We ran HSE on K2Li4AsSb in Pmm2 and found that its a is 4.593 angstrom, its b is 6.880 angstrom, its c lattice constant is 6.436 angstrom, its ρ_calc is 2.471 g/cm3 and its average distance from each atom to its closest neighbor is 2.805 angstrom.

We ran r²SCAN on yuanjiangite (AuSn) and found that its a is 4.358 angstrom, its c lattice constant is 5.582 angstrom, its ρ_calc is 11.42 g/cm3 and its average distance from each atom to its closest neighbor is 2.834 angstrom. Measurements on it find a = 4.32, c = 5.52 Å (NiAs type) and a density of 11700 kg/m³ (δ).

When CaAg2Se2 in P-3m1 is calculated with r²SCAN, the a is 4.333 angstrom, the c lattice constant is 7.120 angstrom, the ρ_calc is 5.935 g/cm3 and the average distance from each atom to its closest neighbor is 2.795 angstrom.

We ran r²SCAN on Cu3AsSe4 in P-43m and found that its a is 5.557 angstrom, its ρ_calc is 5.627 g/cm3 and its average distance from each atom to its closest neighbor is 2.395 angstrom. In experiments on Cu3AsSe4 (sphalerite), the density is 5.61 g/cm³ (experimental).

When L12 FePd3 (under an applied pressure of 7.5 GPa) is calculated with r²SCAN, the a is 3.814 angstrom, the ρ_calc is 11.23 g/cm3, the average distance from each atom to its closest neighbor is 2.697 angstrom, the shortest Pd–X distance (X in the first shell) is 2.697 angstrom, the distance from palladium to the furthest atom in its first coordination sphere is 2.697 angstrom and the volume strain ε_V is -3.592 %. When FePd3 (AuCu3 type, Pm-3m) is measured, a = 3.854 Å (296 K, partially ordered, 12% Pd on Fe sites, X-ray powder diffraction).

When Ba2CoAgC in P4/mmm, No. 123 (under an applied pressure of 6 GPa) is calculated with r²SCAN, the a is 5.642 angstrom, the c lattice constant is 3.563 angstrom, the ρ_calc is 6.639 g/cm3, the average distance from each atom to its closest neighbor is 2.508 angstrom, the shortest Co–X distance (X in the first shell) is 1.782 angstrom and the distance from cobalt to the furthest atom in its first coordination sphere is 1.782 angstrom.

We ran r²SCAN on chalcopyrite AgGaSe2 in I-42d, No. 122 and found that its a is 6.015 angstrom, its c lattice constant is 11.00 angstrom, its ρ_calc is 5.600 g/cm3 and its average distance from each atom to its closest neighbor is 2.480 angstrom. As measured, it has a = 5.985, c = 10.9 Å (chalcopyrite, 298 K) and a density of 5.84 g/cm³ (chalcopyrite, X-ray).

We ran r²SCAN on LiBaP in P6_3/mmc, No. 194 and found that its a is 4.509 angstrom, its c lattice constant is 8.723 angstrom, its ρ_calc is 3.790 g/cm3 and its average distance from each atom to its closest neighbor is 2.867 angstrom. Experiment gives it a = 4.5, c = 8.605 Å (diffraction cell quoted from ICSD 416890).